Computed values

r2SCAN meta-GGA gives Mg3(BO3)2 in Pnnm a volume per atom of 9.3 A^3/atom. As measured, Mg3(BO3)2 (Pnnm) has a volume of 9.29 Å³/atom (diffraction). r2SCAN meta-GGA predicts that Ta3N2 in R-3c has a volume per atom of 12.3 A^3/atom. r2SCAN meta-GGA predicts that Nb₅Al₂C₃ in R-3m has a volume per atom of 13.9 A^3/atom. r2SCAN+rVV10 predicts that CoGeMoSe₆ in P1 has a volume per atom of 22.5 A^3/atom. r2SCAN+U predicts that Ni₂Sc₂O₅ in P-1 has a volume per atom of 10.8 A^3/atom. r2SCAN meta-GGA predicts that Sc₂Fe₂CoRu in C2/m has a volume per atom of 15.0 A^3/atom. r2SCAN+rVV10 gives Ni₃AgAs₃ in Pm a volume per atom of 14.6 A^3/atom. r2SCAN+U gives manganese pyrovanadate in Fdd2 a volume per atom of 13.2 A^3/atom. As measured, Mn2V2O7 (C2/m) has a volume of 12.85 Å³/atom (diffraction). r2SCAN meta-GGA gives Sr₄CaTi₄VN₁₀ in P2₁/m a volume per atom of 14.1 A^3/atom. r2SCAN meta-GGA predicts that ZrTiMn2Ge2 in P-62m has a volume per atom of 16.2 A^3/atom. r2SCAN+rVV10 gives Au₄S in P-1 a volume per atom of 19.2 A^3/atom. r2SCAN meta-GGA predicts that LiFe₂Ni₃Sb₃ in Imm2 has a volume per atom of 16.5 A^3/atom. r2SCAN meta-GGA predicts that SrCu3O3 in P6122 has a volume per atom of 14.6 A^3/atom. r2SCAN+rVV10 predicts that Mg3O2S in C2/m has a volume per atom of 13.7 A^3/atom. r2SCAN meta-GGA predicts that Zr₂AgSi in P4/n has a volume per atom of 19.4 A^3/atom. r2SCAN+rVV10 predicts that MgNi₂Bi in P3 has a volume per atom of 17.2 A^3/atom. r2SCAN meta-GGA gives BaY₂TiO₆ in P4₂/n a volume per atom of 13.6 A^3/atom. r2SCAN+rVV10 gives HgGe₂Bi₂ in I4₁/amd a volume per atom of 32.2 A^3/atom. r2SCAN meta-GGA predicts that La₄Zn₅P in P-1 has a volume per atom of 24.7 A^3/atom. r2SCAN meta-GGA predicts that LaYGa₂O₆ in C2 has a volume per atom of 13.0 A^3/atom. HSE06 hybrid DFT gives SrCaVWO₆ in P-1 a volume per atom of 12.1 A^3/atom. r2SCAN meta-GGA gives Mn₃Ni₁₄Be₈Si₃ in P4/nmm a volume per atom of 9.9 A^3/atom. r2SCAN meta-GGA gives AlIrO₃ in Pc a volume per atom of 9.8 A^3/atom. r2SCAN meta-GGA gives ZrAg3Si in C2/m a volume per atom of 17.5 A^3/atom. r2SCAN+rVV10 predicts that CuTaF₈ in P2/c has a volume per atom of 12.6 A^3/atom. r2SCAN meta-GGA gives Rh₃F₄ in Cmmm a volume per atom of 13.3 A^3/atom. r2SCAN+U gives nickel pyrovanadate in P2₁/c a volume per atom of 11.4 A^3/atom. In the lab, it shows a volume of 11.33 Å³/atom (diffraction). r2SCAN meta-GGA gives Zn3Ge3N4 in P1 a volume per atom of 12.9 A^3/atom. r2SCAN meta-GGA gives Sr₄TaV₃O₁₂ in Im-3m a volume per atom of 11.9 A^3/atom. r2SCAN+U gives Fe₂AlVO₆ in P1 a volume per atom of 9.8 A^3/atom. r2SCAN meta-GGA gives Sr₄Ca₂Pb₂NF in I4/mmm a volume per atom of 27.3 A^3/atom. r2SCAN+U gives HfW2O5 in Cmcm a volume per atom of 13.7 A^3/atom.